First-principles data

- Pd5ZnAs [No. 123]: r²SCAN-L electronic DOS in a window of about ±0.2 eV centered on the Fermi energy 0.404 states/eV per atom
- Sn3CdO4 [No. 38]: DFT-r2SCAN electronic DOS in a window of about ±0.2 eV centered on the Fermi energy 0.036 states/eV per atom
- ZnCa [No. 221]: DFT-PBEsol electronic DOS in a window of about ±0.2 eV centered on the Fermi energy 0.662 states/eV per atom, ⟨vF⟩ 6.184 10⁵ m/s, ħω_p (directional average) 5.934 eV, orientationally averaged ρλ figure of merit 10.36 10⁻¹⁶ Ω m²
- PdGa [Pnma]: DFT-r2SCAN (remark: doubtful: it relaxed to a cell whose proportions differ from the given one's by over 8%) electronic DOS in a window of about ±0.2 eV centered on the Fermi energy 0.346 states/eV per atom
- cubic FeBaO3, +2.4% equibiaxial strain in (111), other strain components zero: LAK electronic DOS in a window of about ±0.2 eV centered on the Fermi energy 0.295 states/eV per atom, spin polarization ratio near the Fermi energy -6.24 %, largest on-site spin moment 3.692 Bohr magnetons, strain energy 13.66 meV per atom, mean in-plane normal stress in the tension-positive convention 7.457 GPa
- HfTi2O [Cmmm]: LDA+SOC electronic DOS in a window of about ±0.2 eV centered on the Fermi energy 0.553 states/eV per atom, ⟨vF⟩ 3.122 10⁵ m/s
- In2GaZnAu4Ca2 [No. 21]: DFT-HSE06 electronic DOS in a window of about ±0.2 eV centered on the Fermi energy 0.393 states/eV per atom
- yuanjiangite (SnAu), [11-20] axis strained uniaxially by -0.5%: SOGGA electronic DOS in a window of about ±0.2 eV centered on the Fermi energy 0.318 states/eV per atom, ⟨vF⟩ 11.31 10⁵ m/s
- rutile NbO2, with the lattice vectors of MoO2: LAK electronic DOS in a window of about ±0.2 eV centered on the Fermi energy 0.776 states/eV per atom
- Ni3PdAg [C2/c]: DFT (LDA) electronic DOS in a window of about ±0.2 eV centered on the Fermi energy 1.638 states/eV per atom, spin polarization ratio near the Fermi energy -76.23 %, largest on-site spin moment 0.657 Bohr magnetons
- CoMn3 [No. 194]: DFT (LDA) electronic DOS in a window of about ±0.2 eV centered on the Fermi energy 1.133 states/eV per atom
- GaLuY2N [No. 123], with the lattice vectors of Y2ScGaN: DFT-HSE06 electronic DOS in a window of about ±0.2 eV centered on the Fermi energy 0.334 states/eV per atom
- V2Hf2C3N [No. 47]: BEEF-vdW electronic DOS in a window of about ±0.2 eV centered on the Fermi energy 0.415 states/eV per atom
- RhTi3 [No. 223]: DFT-HSE06 electronic DOS in a window of about ±0.2 eV centered on the Fermi energy 1.004 states/eV per atom
- InSnAu2Sb [No. 156]: DFT-HSE06 (remark: doubtful: it relaxed to a cell whose proportions differ from the given one's by over 8%) electronic DOS in a window of about ±0.2 eV centered on the Fermi energy 0.323 states/eV per atom
- WTi5Sb2 [No. 115]: rev-vdW-DF2 (remark: doubtful: the average over energy may be far from the value at the Fermi level itself, and can even change the other way) electronic DOS in a window of about ±0.2 eV centered on the Fermi energy 1.500 states/eV per atom
- NiRu [No. 129]: MGGAC electronic DOS in a window of about ±0.2 eV centered on the Fermi energy 1.289 states/eV per atom, ⟨vF⟩ 3.633 10⁵ m/s
- MoSrF6 [No. 87], uniaxially strained by +2% along [110], zero transverse strain: vdW-DF-C09 electronic DOS in a window of about ±0.2 eV centered on the Fermi energy 0.975 states/eV per atom, spin polarization ratio near the Fermi energy 100 %, largest on-site spin moment 1.618 Bohr magnetons
- Sn3InBa2 [No. 8]: DFT-r2SCAN electronic DOS in a window of about ±0.2 eV centered on the Fermi energy 0.497 states/eV per atom
- Ga2AgCaSi [No. 44]: AM05 electronic DOS in a window of about ±0.2 eV centered on the Fermi energy 0.207 states/eV per atom
- In5RuY [No. 123]: WC electronic DOS in a window of about ±0.2 eV centered on the Fermi energy 0.393 states/eV per atom
- Zn2IrSr [No. 160], -4.5% equibiaxial strain in (0001), other strain components zero: DFT-PBEsol electronic DOS in a window of about ±0.2 eV centered on the Fermi energy 0.395 states/eV per atom, ⟨vF⟩ 4.223 10⁵ m/s, strain energy 68.20 meV per atom, mean in-plane normal stress in the tension-positive convention -11.83 GPa
- In [No. 139], [001] axis strained uniaxially by +2%: DFT-r2SCAN electronic DOS in a window of about ±0.2 eV centered on the Fermi energy 0.402 states/eV per atom, ⟨vF⟩ 16.40 10⁵ m/s, ħω_p (directional average) 10.66 eV, in-plane Drude plasma frequency 10.50 eV, intraband plasma energy for polarisation parallel to the c axis 10.96 eV, orientationally averaged ρλ figure of merit 7.396 10⁻¹⁶ Ω m² [measured: unstrained In (I4/mmm): plasma energy = 10.9 eV (unrestricted Drude plus two-Lorentz fit)]
- NiCoZrSi2 [No. 119]: PBEsol+SOC electronic DOS in a window of about ±0.2 eV centered on the Fermi energy 0.668 states/eV per atom, largest on-site spin moment 0.475 Bohr magnetons, largest absolute orbital contribution to an atom's magnetic moment 0.030 Bohr magnetons
- Nb4N5 [I4/m], +1.5% uniaxial strain along [100]: DFT-HSE06 electronic DOS in a window of about ±0.2 eV centered on the Fermi energy 0.160 states/eV per atom, strain energy 3.872 meV per atom, uniaxial stress (+ tensile, − compressive) 7.329 GPa
- BaBi [C2/m]: SG4 electronic DOS in a window of about ±0.2 eV centered on the Fermi energy 0.358 states/eV per atom, ⟨vF⟩ 3.367 10⁵ m/s
- NbHfSe3Te [No. 156]: DFT-r2SCAN electronic DOS in a window of about ±0.2 eV centered on the Fermi energy 0.497 states/eV per atom
- β-AlNi: WC electronic DOS in a window of about ±0.2 eV centered on the Fermi energy 0.414 states/eV per atom, ⟨vF⟩ 6.996 10⁵ m/s
- SnBa3O [No. 221], with the lattice vectors of Sr3SnO: EV93 electronic DOS in a window of about ±0.2 eV centered on the Fermi energy 0.117 states/eV per atom
- orthorhombic CuSrO2, (010)-plane biaxial strain: -1%: DFT-PBEsol (remark: doubtful: a missing or small moment may come from starting with too little spin, or none) electronic DOS in a window of about ±0.2 eV centered on the Fermi energy 0.171 states/eV per atom
- Sn2GeSi [No. 5], [100] axis strained uniaxially by +1.2%: DFT-PBEsol electronic DOS in a window of about ±0.2 eV centered on the Fermi energy 0.023 states/eV per atom, strain energy 1.086 meV per atom, uniaxial stress (+ tensile, − compressive) 1.042 GPa
- Mo2VTiO6 [No. 146]: vdW-DF-C09 (remark: doubtful) electronic DOS in a window of about ±0.2 eV centered on the Fermi energy 0.469 states/eV per atom, spin polarization ratio near the Fermi energy -64.66 %, largest on-site spin moment 1.438 Bohr magnetons